Simulation summary

At the PBEsol level, MgLa2CoO6 (space group R-3) (+0.8% uniaxial strain along [0001]) shows a mean atomic volume of 11 Å³/atom.
According to EAM (force field), Ni<sub>8</sub>PdAu<sub>3</sub> (space group P-6m2) has a mean atomic volume of 13 Å³/atom.
According to AM05, TiNb2NiCu6 (space group P4mm) has a mean atomic volume of 13 Å³/atom.
At the r2SCAN level, paramontroseite VO<sub>2</sub> (space group Pnma) (-0.8% biaxial strain in the (010) plane) shows a mean atomic volume of 10 Å³/atom. Experimentally, unstrained VO2 (Pnma) has a volume of 11.21 Å³/atom (diffraction).
According to r2SCAN, Hf<sub>2</sub>V<sub>3</sub>Fe (space group R-3m) has a mean atomic volume of 15 Å³/atom.
According to PBEsol, Ba2WAuO6 (space group C2/m) has a mean atomic volume of 15 Å³/atom.
According to PBEsol, Cs<sub>2</sub>RbFeF<sub>6</sub> (space group I4/m) (spins alternating (001) planes) has a mean atomic volume of 19 Å³/atom.
At the r2SCAN level, ScInSi2O7 (space group Imma) (-1% biaxial strain in the (001) plane) shows a mean atomic volume of 9 Å³/atom.
At the r2SCAN+D3(BJ) level, SiCN<sub>2</sub> (space group Pmn2<sub>1</sub>) shows a mean atomic volume of 9 Å³/atom.
At the rev-vdW-DF2 level, Nb2Sn3SSe9 (space group P3m1) (+1.5% biaxial strain in the (0001) plane) shows a mean atomic volume of 24 Å³/atom.
According to PBEsol, TiGeSe<sub>4</sub>O<sub>12</sub> (space group P-1) has a mean atomic volume of 15 Å³/atom.
According to r2SCAN, YCO (space group C2/m) has a mean atomic volume of 14 Å³/atom.